monazite-type SrCrO4: calculated and measured properties

Band gap: lab: 2.44 eV (powder, UV-visible diffuse reflectance) | calculated: r2SCAN 3.12 eV; LAK 3.17 eV; revTPSS 2.89 eV; HISS, on the r2SCAN structure 4.89 eV; HSE06 4.28 eV; PBE0 5.21 eV; LAK, on the r2SCAN structure 3.22 eV; BEEF-vdW 2.76 eV; evGW0 5.82 eV; PBE 2.68 eV; LDA 2.80 eV; HLE17, on the r2SCAN structure 2.83 eV; PBEsol 2.79 eV; GW (G₀W₀@r2SCAN) 5.32 eV
Pressure slope of the gap: lab: 17 meV/GPa (give or take 5, of the indirect edge, by optical absorption, on a single crystal) | calculated: r2SCAN -0.6 meV/GPa
Highest zone-center phonon (calculated without LO-TO splitting): lab: 970 cm⁻¹ (single crystal, Raman spectroscopy) | calculated: r2SCANh 992 cm⁻¹; r2SCAN 973 cm⁻¹
Density: lab: 3.9 g/cm³ (monoclinic, 288 K); 3.895 g/cm³ (monoclinic, 288 K) | calculated: r2SCAN+rVV10 4.01 g/cm³; PBEsol 3.984 g/cm³; r2SCAN 3.94 g/cm³; r2SCANh 3.96 g/cm³
Volume: lab: 14.26 Å³/atom (diffraction) | calculated: PBEsol 14.11 Å³/atom; vdW-DF-cx 14.2 Å³/atom; vdW-DF3-opt2 14.18 Å³/atom; LAK 14.49 Å³/atom; LDA 13.38 Å³/atom; revPBE 15.65 Å³/atom; PBE 14.94 Å³/atom; PBE0 14.49 Å³/atom; r2SCAN+rVV10 14.04 Å³/atom; MS2 14.34 Å³/atom; optB86b-vdW 14.27 Å³/atom; HSE06 14.52 Å³/atom; r2SCAN 14.32 Å³/atom; AM05 14.44 Å³/atom
Formation energy: lab: -1435 kJ/mol, or -2.479 eV/atom (formation enthalpy, monoclinic) | calculated: LDA -2.683 eV/atom; PBE -2.422 eV/atom; optB86b-vdW -2.579 eV/atom; BEEF-vdW -2.467 eV/atom; r2SCAN -2.553 eV/atom; PBE0 -2.224 eV/atom; vdW-DF3-opt2 -2.597 eV/atom; MS2 -2.401 eV/atom; HSE06 -2.214 eV/atom; PBEsol -2.467 eV/atom; rVV10 -2.6 eV/atom; r2SCAN+D4 -2.591 eV/atom; optB88-vdW -2.667 eV/atom; rev-vdW-DF2 -2.567 eV/atom